Simulation summary

| crystal | space group | case | method | remark | result | observed |
|---|---|---|---|---|---|---|
| ordered Ge$_{0.5}$Si$_{2.5}$N$_{4}$ | I$\bar{4}$ | Al substitutional on Si (Al$_{\mathrm{Si}}$) (site 1 of 2), 1 in 10 | PET-OMat-S (machine-learned potential) | - | ΔE$_{sub}$ 0.7 eV | - |
| L10 NiPt | P4/mmm | (110) surface, 7.7 Å film | DFT (PBE) | - | net magnetic moment μ 0.5 μ_B/atom | - |
| Al$_{2}$CuIr | Cmme | neutral Cu-site vacancy (V$_{\mathrm{Cu}}$), 32-atom cell | r2SCAN meta-GGA | - | N(E) within ~0.4 eV of E$_{F}$ 0.077 states/eV per atom | - |
| TiSiC$_{2}$ | P6$_{3}$mc | (11$\bar{2}$0)-oriented surface, 7.9 Å film | DFT (PBEsol) | - | electron affinity 3.5 eV | - |
| WNbCN | P3m1 | (11$\bar{2}$0)-oriented surface, 7.4 Å film | DFT (PBE) | - | N(E) within ~0.2 eV of E$_{F}$ 0.575 states/eV per atom | - |
| ordered Si$_{2.5}$Ge$_{1.5}$C | I$\bar{4}$m2 | (100)-oriented surface, 7.1 Å film | r2SCAN meta-GGA | - | calculated band gap 0.0 eV | - |
| AlIn$_{5}$N$_{6}$ | P3m1 | Si substitutional on N (Si$_{\mathrm{N}}$) (site 1 of 6), 1 in 18 | PBE0 | doubtful | net magnetic moment of the simulation cell (spin only) 0.010 Bohr magnetons; highest spin moment of any atom 0.001 Bohr magnetons | - |
| InGa2Al2As5 | Cm | (010) surface, 4.1 Å film | PBE0@PBE | - | calculated band gap 3.1 eV | - |
| CdMnO2 | R-3m | - | DFT (PBE) | not the ground state; doubtful | N(E) within ~0.4 eV of E$_{F}$ 0.142 states/eV per atom; spin polarization near the Fermi level 73.02 % | - |
| TiGeSi | Fdd2 | (110) surface, 4.2 Å film | PET-OMAD-S (machine-learned potential) | - | specific surface energy 1.5 J m⁻² | - |
| Al$_{3}$GaIn$_{2}$As$_{6}$ | C2/m | neutral In-site vacancy (V$_{\mathrm{In}}$), 36-atom cell, from the pure elements | DFT (PBE) | doubtful: it includes the strain energy of another functional's geometry | E$_{f}$ 0.9 eV | - |
| NbVN2 | Pmm2 | neutral Nb-on-V antisite, 32-atom cell, from the pure elements | MACE-MPA-0 (machine-learned potential) | - | E$_{f}$ -0.3 eV | - |
| theta-tantalum nitride | P$\bar{6}$m2 | (11$\bar{2}$0)-oriented surface, 4.4 Å film | MACE-MPA-0 (machine-learned potential) | - | specific surface energy 2.7 J m⁻² | - |
| TiC | P63/mmc | (0001) surface, 12.9 Å film | DFT (PBE) | - | specific surface energy 1.7 J m⁻² | TiC (Fm-3m): mean surface energy 1.19 J/m² (polycrystal) |
| cubic perovskite barium zirconate | - | - | LDA+U | - | atomic volume 14 Å³/atom | volume 14.73 Å³/atom (diffraction) |
| NbTaK$_{2}$O$_{6}$ | Fm$\bar{3}$m | - | DFT (PBEsol) | - | atomic volume 13 Å³/atom | - |
| ordered Hf$_{0.5}$Zr$_{0.5}$Se$_{2}$ | P2/m | - | DFT (PBEsol) | doubtful: it includes the strain energy of another functional's geometry | mixing enthalpy with respect to P$\bar{3}$m1 HfSe$_{2}$ and P$\bar{3}$m1 ZrSe$_{2}$ 0.670 meV/atom | - |
| In2Ga2PSb3 | Amm2 | - | DFT (PBEsol) | - | ΔE$_{f}$ -0.1 eV per atom | - |
| W$_{2}$MoO$_{9}$ | Cmmm | - | PBE+U | - | atomic volume 15 Å³/atom | - |
| Hf$_{3}$S$_{4}$ | C2/m | (001)-oriented surface, 16.9 Å film | DFT (PBEsol) | - | specific surface energy 0.5 J m⁻² | - |
| Co | - | (0001) film, about 12 Å thick, with Pd for the outermost Co | PW91 | - | work function Φ 5.1 eV | - |
| double perovskite barium yttrium tantalate | Fm$\bar{3}$m | (110)-oriented surface, 6.0 Å film | DFT (PBEsol) | - | specific surface energy 1.3 J m⁻² | - |
| HgCdSSe | R3m | (11$\bar{2}$0)-oriented surface, 6.3 Å film | PET-OMat-S (machine-learned potential) | - | specific surface energy 0.2 J m⁻² | - |
| ordered Sn$_{0.25}$Si$_{0.75}$ | Cmcm | neutral Si-site vacancy (V$_{\mathrm{Si}}$) (next to 2 Si and 2 Sn), 32-atom cell, Si-rich | r2SCAN meta-GGA | - | E$_{f}$ 2.4 eV | - |